Calculated properties

MS-PBEl run on V₂CoSn in Immm, in the V₂CoGa lattice finished: average DOS within approximately ±0.2 eV of the Fermi level = 0.730 states/eV per atom, Fermi velocity averaged over the Fermi surface = 3.097 10⁵ m/s
PET-MAD-S 1.6 (machine-learned potential) run on KCdFBrCl in Cm finished: bulk elastic modulus = 17 GPa
r2SCAN run on 8H-carborundum in P6₃mc, under +3.6% shear between [112̄0] and [11̄00] finished: calculated minimum direct energy gap = 3.157 eV [experimental value: unstrained SiC (3C, F-43m): smallest direct gap = 5.8 eV (X5v-X1c critical point transition, assigned with band calculation, reflectivity)]
r2SCAN run on α-PbO2 in Pbcn, at 2 GPa finished: volume = 14 A^3/atom [experimental value: PbO2 (Pbcn) at ambient pressure: volume = 13.49 Å³/atom (diffraction)]
rVV10 run on C4H3N3 in Pc, +1.5% uniaxial strain along [001] finished: volume = 10 A^3/atom [experimental value: unstrained C4H3N3 (Pc): volume = 10.74 Å³/atom (158 K, diffraction)]
PBEsol run on Mo2Ru3IrCo2 in Pmm2 finished: enthalpy of formation = -0.1 eV/atom
LDA run on Mg₂HgZnS₄ in Cm, biaxially strained by +3% in the (010) plane finished: strong-absorption edge at α = 10 × 10⁴ cm⁻¹ = 2.601 eV, reflectance at 589 nm = 21.85 %, refractive index n (λ = 589 nm) = 2.712, extinction coefficient k at 589 nm = 0.320, refractive index n (λ = 193 nm) = 2.231, extinction coefficient k at 193 nm = 1.580
r2SCAN+rVV10 run on ScBN₂ in Aem2 finished: enthalpy of formation = -1.5 eV/atom
rSCAN run on Mn₃WO₆ in R3̄ (remark: not the ground state) finished: harmonic mean of the directional hole effective masses = 2.353 m_e, max. atomic spin moment ms = 4.482 μB [experimental value: Mn3WO6 (Ni3TeO6-type, R3): ordered moment = 4.4 μB (for Mn, 5 K, neutron powder diffraction)]
r2SCAN run on Ru₂Si in P6₃/mmc finished: average DOS within approximately ±0.2 eV of the Fermi level = 1.273 states/eV per atom
r2SCAN run on ScAgCu₄ in F4̄3m (remark: without LO-TO splitting) finished: highest optical phonon frequency at Γ = 318 cm^-1
PET-OMat-S (machine-learned potential) run on MgLi₂SiTe₄ in I4̄2m finished: bulk elastic modulus = 27 GPa